At the r2SCAN+rVV10 level, LaPtNiAl (space group R3m, #160) shows a mean atomic volume of 19.6 Å³ per atom.

According to HSE06, Cu2MnSnSSe3 (space group Cm, #8) has a mean atomic volume of 23.3 Å³ per atom.

At the HISS level, ZrSi2-type HfGe2 (biaxially strained by -0.75% in the (001) plane) shows a mean atomic volume of 17.4 Å³ per atom. As measured, unstrained HfGe2 (Cmcm) has a volume of 18.03 Å³/atom (diffraction).

According to MS1, Hg3MgS4 (space group P-43m) has a mean atomic volume of 25.3 Å³ per atom.